- TiFe2Y4O10 (I4/mmm): PBE+U E_form -2.94 eV per atom
- FeRuTiHf (P4mm): PBEsol electronic DOS in a window of about ±0.2 eV centered on the Fermi energy 0.390 states/eV per atom
- Li2O (Pnma), at 16 GPa: LAK (remark: doubtful) electron effective mass 1.16 m_0
- SnZnAg2SeTe3 (Cm): MACE-MPA-0 (machine-learned potential) bulk modulus K 37 GPa
- SnGeSe2 (Imma): r2SCAN atomic volume 24.7 Å³ per atom
- SrBaCl4 (P4/mmm), +2.4% biaxial strain in (110), no Poisson relaxation: mBJ calculated minimum vertical band gap 6.976 eV
- MgPd6Al (P4/mmm): PET-OMAD-S (machine-learned potential) atomic volume 14.6 Å³ per atom
- SiSe2 (P63/mmc): LDA atomic volume 19.8 Å³ per atom; vs measured: SiSe2 (Ibam): volume = 28.28 Å³/atom (diffraction)